Benchmark for TiReSi (P-62m)

### Lattice constant c
| source | value | notes |
|---|---|---|
| experiment | 3.223 Å | - |
| PBEsol | 3.206 Å | calculated |
| PBE | 3.243 Å | calculated |
| r²SCAN | 3.229 Å | calculated |

### Lattice constant a
| source | value | notes |
|---|---|---|
| experiment | 6.787 Å | - |
| r²SCAN | 6.775 Å | calculated |
| PBE | 6.811 Å | calculated |
| PBEsol | 6.758 Å | calculated |